First-principles data

With PBE, we obtain for PtCo$_3$GeSi$_3$ [Pm] a density of states at the Fermi level of 0.315 states/eV per atom. With HSE06@PBE, we obtain for GaAlAsSb [R3m] (+1.6% biaxial strain in the (0001) plane, other dimensions held) a calculated min. direct gap of 0.696 eV. Calculations on AuCuFe$_2$As$_2$ [P-4m2] with MACE-MPA-0 (machine-learned potential) yield a volume per atom of 15 Å3/atom. Calculations on InBN2 [Amm2] with vdW-DF-C09 yield a calculated min. direct gap of 1.715 eV. Calculations on Ta$_2$NbSi$_6$ [C222] (-1% biaxial strain in the (001) plane) with WC (remark: doubtful: the average over energy may be far from the value at the Fermi level itself, and can even change the other way) yield an electronic DOS in a window of about ±0.2 eV centered on the Fermi energy of 0.387 states/eV per atom. With rev-vdW-DF2, we obtain for SnPt2Sb2Te6 [R3m] (-2% biaxial strain in the (0001) plane) a volume per atom of 27 Å3/atom. Calculations on Fe3Co2Pd [P4/mmm] with PET-OMat-S (machine-learned potential) yield a softest optical mode frequency at q = 0 (negative if unstable) of 91.11 cm⁻¹. Calculations on HfTa$_2$CN$_2$ [P-3m1] with MACE-MPA-0 (machine-learned potential) yield an incompressibility of 300 GPa. With LDA, we obtain for GaAlNP [P3m1] (-2% biaxial strain in the (0001) plane) (remark: without LO-TO splitting) an ω$_{max}$(Γ) of 560 cm⁻¹. Calculations on Ge$_3$SnZr$_2$O$_9$ [Cmmm] (at 12 GPa) with r²SCAN yield a calculated min. direct gap of 2.070 eV. Calculations on Au$_3$Zn [Pm-3m] with PBEsol yield an electronic DOS in a window of about ±0.2 eV centered on the Fermi energy of 0.320 states/eV per atom, a mean Fermi speed of 9.727 10⁵ m/s, a Hill-averaged shear modulus G$_H$ of 22.05 GPa, a Hill-averaged Young's modulus of 63.23 GPa, a c$_{11}$ of 176.8 GPa and a c$_{12}$ of 150.4 GPa. Experimentally, PtBi2 (Pa-3) has a volume of 25.08 Å³/atom (diffraction). With PET-MAD-S 1.6 (machine-learned potential), we obtain for trigonal platinum dibismuthide [P31m] a volume per atom of 27 Å3/atom.